Calculated properties

Task: estimate the r2SCAN result for L12 Cu3Au.
Answer: ΔH_f 0.0 eV/atom
As measured, Cu3Au (Pm-3m) has a formation enthalpy of -29 kJ/mol (320 K).

Task: estimate the vdW-DF3-opt2 result for beta-brass (CuZn).
Answer: lattice parameter a 2.939 Å
As measured, it has a = 2.94 Å (β-brass, CsCl type, 298 K).

Q: What does r²SCAN0 give for Ruddlesden-Popper Ba2ZrS4 (based on the r²SCAN-rVV10 crystal structure)?
A: The calculated minimum direct band gap is 2.42 eV.

Q: What does HSE06 give for kyawthuite (BiSbO4) (space group C2/c) (remark: the highest polar mode's)?
A: The long-wavelength transverse optical (TO) phonon frequency is 720 cm⁻¹.

Task: estimate the PBEsol result for CsCl-type TlBr (space group Pm-3m).
Answer: low-frequency dielectric constant 51
When TlBr (Pm-3m) is measured, the static permittivity is 30.3 (298 K, at 1 kHz-10 MHz).

Q: What does HSEsol give for dolomite CaMg(CO3)2?
A: The ion-clamped dielectric constant is 2.62.

Q: What does HSEsol give for t-ZrO2?
A: The lattice parameter a is 3.565 Å and the lattice parameter c is 5.133 Å.
In the lab, it shows a = 5.11 Å (tetragonal, face-centred fluorite-type cell).

Q: What does PET-OMat (a learned potential that was trained on PBE), at its own relaxed structure and not DFT's give for alpha-MoSi2?
A: The ΔH_f is -0.5 eV/atom.
In the lab, it shows a formation enthalpy of -134 kJ/mol (298 K).

Task: estimate the rev-vdW-DF2 result for 2H-SnS2 (space group No. 164).
Answer: ΔH_f -0.4 eV/atom
Measurements on it find a formation enthalpy of -167.4 kJ/mol (298 K).

Q: What does PBE give for K2Mn(SO4)2·2H2O (space group No. 2)?
A: The Mn spin moment is 4.20 μB.

Task: estimate the B3LYP result for orthorhombic Mo2C.
Answer: lattice parameter a 4.736 Å, length of lattice vector b 6.071 Å and lattice parameter c 5.254 Å
Experiment gives it a = 4.737, b = 6.032, c = 5.202 Å (powder XRD, on the paper's own axes).

Task: estimate the rev-vdW-DF2 result for Te1 Zn1 (space group No. 216).
Answer: K_0 46 GPa
In experiments on Te1 Zn1 (F-43m), the bulk modulus is 51 GPa (cubic ZnS type, mean cation polyhedral modulus, equals crystal's by symmetry).

Task: estimate the BEEF-vdW, with its ensemble's spread result for TiCoSn (space group F-43m).
Answer: ΔH_f -0.2 eV/atom

Q: What does r²SCAN+D3 give for CaTiSiO5 (space group C2/c)?
A: The K_0 is 139 GPa.
Experimentally, it has a bulk modulus of 131.4 GPa (titanite structure, A2/a, isothermal, high-pressure phase, fit to data above 3.6 GPa, K' fixed at 4, high-pressure X-ray diffraction).

Q: What does HSE06 give for Tm2ZnS4 (space group Pnma)?
A: The ΔH_f is -1.9 eV/atom.

Q: What does PET-MAD (a learned potential that was trained on r²SCAN), at its own relaxed structure and not DFT's give for magnesite (MgCO3) (space group No. 167)?
A: The cell volume per atom is 9 Å3/atom.
In experiments on it, the volume is 9.29 Å³/atom (diffraction).